## ordered PdGe0.25Si0.75 (space group #6)
DFT-PBEsol results
DOS within ~0.2 eV of E_F: 0.262 states/eV per atom

## MgRh2Al (space group #225)
DFT (r2SCAN) results
lowest ω_opt(Γ) (< 0 if imaginary): 200.1 cm^-1

## LaPd2Ge2 (space group #139)
DFT-PBEsol results
crystallographic density D_x: 8.710 g/cm³
⟨d_NN⟩: 2.666 Å
lattice constant a: 4.337 Å
cell parameter along the c axis: 10.08 Å
⟨d⟩ from the Pd site to its 4 NNs: 2.514 Å
lab value: a = 4.338, c = 10.063 Å (CeAl2Ga2 type)

## VCrCl6, sheet, +1% uniaxial strain in its plane, at right angles to a shortest lattice vector
DFT-PBEsol results
net spin moment: 0.6 μB/atom

## MgCu3O4 (space group #156)
DFT-PBEsol results
mean atomic volume: 11 Å³ per atom

## K2NaAsCl6 (space group Fm-3m), at 1 GPa
DFT-PBEsol results
hole conductivity effective mass (directional harmonic mean): 2.115 m_0

## SnPtS3Se, two-dimensional crystal
PBE0@PBE results
remark: doubtful
ionization potential (IP): 7.2 eV

## NaCrS2 (space group C2/m)
DFT (r2SCAN) results
net spin moment: 0.0 μB/atom

## ZrGeTe4 (space group Cmc21), +1.5% shear strain between [100] and [001]
DFT (LDA) results
remark: doubtful: the gap is so narrow that the bands may be crossed or inverted
calculated band gap: 0.1 eV
lab value: unstrained ZrGeTe4 (Cmc21): band gap = 0.5 eV (photoresponse onset)

## ScAgF4 (space group #166)
PET-MAD-S 1.6+D3(BJ) (machine-learned potential) results
bulk modulus B_0: 89 GPa

## SnZnTe2, two-dimensional crystal
DFT (r2SCAN) results
⟨d_NN⟩: 2.720 Å
vertical height h between the lowest and highest atoms: 5.070 Å
lattice constant a: 4.292 Å
⟨d⟩ from the Te site to its 3 NNs: 2.758 Å

## ordered W0.5Mo0.5S1.75Se0.25 (space group #6)
r2SCAN0 results
remark: doubtful: the k-points may have missed a band edge, or a crossing of bands
calculated band gap: 2.1 eV

## Mg5ZnSe6 (space group P4/mmm)
DFT (LDA) results
electron effective mass m*: 0.30 m_0

## ordered Hf0.5Zr0.5O2 (space group #65)
DFT-PBE results
mean atomic volume: 13 Å³ per atom

## MgCd2SeTe2 (space group #156)
DFT (LDA) results
electron effective mass m*: 0.08 m_0

## ordered Mo0.5W0.5N (space group #187), (10-10) biaxial strain, ε_∥ = +2.4%, ε_⊥ = 0
PET-MAD-S 1.6 (machine-learned potential) results
strain energy per atom: 25.11 meV per atom
average in-plane stress (tensile positive): 15.86 GPa